| Compound | Symmetry | Case | Functional | Remark | Result | measured |
|---|---|---|---|---|---|---|
| Ga4Cu4Sr | I4/m, no. 87 | - | BEEF-vdW | - | density of states within about 0.2 eV of the Fermi level 0.216 states/eV per atom | - |
| Mg4La5Al | P4/mmm | - | r2SCAN | - | lattice constant a 3.924 Å; lattice constant c 19.97 Å; density 4.422 g/cm³; mean distance to the nearest neighbour 3.394 Å; shortest distance between two atoms 3.306 Å | - |
| Bi2Sn2Ca | Cmcm, no. 63 | neutral Bi self-interstitial (Bi_i), 30-atom host supercell | HSE12s | - | density of states within about 0.4 eV of the Fermi level 0.427 states/eV per atom | - |
| Co11Pd3 | P3m1 | Zn substituting for Co (site 9 of 11), 9.09% Zn | LDA | - | density of states within about 0.4 eV of the Fermi level 0.962 states/eV per atom; spin polarisation near the Fermi level -46.70 %; net spin moment of the cell 16.78 μB; largest spin moment on one atom 1.734 μB | - |
| Co2RhNb2 | P4/mbm, no. 127 | neutral antisite Nb on the Rh sublattice (Nb_Rh), 30-atom host supercell | AM05 | - | density of states within about 0.4 eV of the Fermi level 0.804 states/eV per atom | - |
| Y3GeTe2 | P-3m1 | neutral H interstitial, 24-atom cell | r²SCAN+SOC | - | density of states within about 0.4 eV of the Fermi level 0.300 states/eV per atom | - |
| Al2Ru3Ti | - | (010) thin film, ≈13-Å-thick layer, film plane {110} in the underlying cubic frame, outermost Al exchanged for Ag | HSE06 | - | calculated band gap 0.0 eV | - |
| TaS2 | - | S-site Bi (Bi_S) in a sheet, 1 of 24 replaced | r²SCAN+SOC | doubtful | work function 5.1 eV | - |
| YPdAs | P63mc | - | r2SCAN | - | calculated band gap 0.0 eV | - |
| Hg3Eu | - | (0001) thin film, thickness: approx. 8 Å | PBEsol | not the ground state | spin polarisation near the Fermi level 32.51 %; largest spin moment on one atom 6.933 μB | - |
| PtSrBaO3 | C2/m, no. 12 | O-site Se (Se_O) (site 2 of 3), 1 of 18 replaced | r2SCAN | - | calculated widest gap near the Fermi level 0.964 eV; calculated gap between filled and empty levels 0.964 eV | - |
| (10-10)-oriented Rh2BaSb surface | R-3m, no. 166 | 7.8 Å slab | MACE-MPA-0 (machine-learned potential) | - | surface energy 0.9 J/m² | - |
| NiSO | P4/nmm | - | PBEsol | - | lattice constant a 3.602 Å; lattice constant c 5.779 Å; density 4.728 g/cm³; mean distance to the nearest neighbour 2.000 Å; mean distance from S to its nearest neighbour 2.205 Å | - |
| TiZnGa | P-6m2 | (11-20) surface, 4.2 Å film | r2SCAN | - | work function 4.7 eV | - |
| antifluorite K2O | Fm-3m | - | r2SCAN | - | volume 21 Å³ per atom | volume = 22.22 Å³/atom (diffraction) |
| (001)-oriented WK3S4 surface | I-43m, no. 217 | 11.4 Å slab | r2SCAN | - | surface energy 0.3 J/m² | - |